When the ScInN<sub>2</sub> (11-20) surface (P3m1) (8.9 Å thick film) is calculated with PBEsol, the conduction band minimum below the vacuum level is 3.4 eV. In experiments on SiO2 (amorphous), the electron affinity is 0.9 eV (298 K). We ran WC on the α-quartz SiO<sub>2</sub> (0001) surface (7.3 Å thick film) and found that its conduction band minimum below the vacuum level is 4.9 eV. We ran PBE on the YSc<sub>4</sub>N<sub>5</sub> (010) surface (Immm) (9.2 Å thick film) and found that its conduction band minimum below the vacuum level is 3.3 eV. We ran r2SCAN+rVV10 on a sheet of MgPbO2 (P4mm) (4 layers) (remark: doubtful) and found that its conduction band minimum below the vacuum level is 2.2 eV. When the Pb<sub>2</sub>SeTe (11-20) surface (R-3m) (4.5 Å thick film) is calculated with HSE06, the conduction band minimum below the vacuum level is 3.3 eV. When the InGa<sub>2</sub>Sb<sub>3</sub> (100) surface (I-4m2) (4.4 Å thick film) is calculated with r2SCAN, the conduction band minimum below the vacuum level is 4.0 eV. When the (11-20) surface of MgZn2Se3 (P3m1) (4.1 Å film) is calculated with r2SCAN, the conduction band minimum below the vacuum level is 3.2 eV. When the (001) surface of NaMgF3 (Pnma) (10.7 Å film) is calculated with HSE06@PBE, the conduction band minimum below the vacuum level is 1.7 eV. When the In<sub>3</sub>GaTe<sub>2</sub>Se<sub>2</sub> (100) surface (C2) (4.1 Å thick film) is calculated with LDA, the conduction band minimum below the vacuum level is 4.0 eV. We ran optB86b-vdW on a two-dimensional (2D) nanosheet of BP (P-6m2) (2 ML) (remark: doubtful) and found that its conduction band minimum below the vacuum level is 4.5 eV. As measured, SnSe (orthorhombic (GeS-type, Pnma)) has an electron affinity of 4.03 eV ((100) face, photoemission plus optical absorption). We ran PBE on a sheet of α-SnSe (Pnma) (1 layer) and found that its conduction band minimum below the vacuum level is 3.4 eV. When the (11-20) surface of Hg2SSe (P3m1) (8.5 Å film) is calculated with r2SCAN, the conduction band minimum below the vacuum level is 4.6 eV.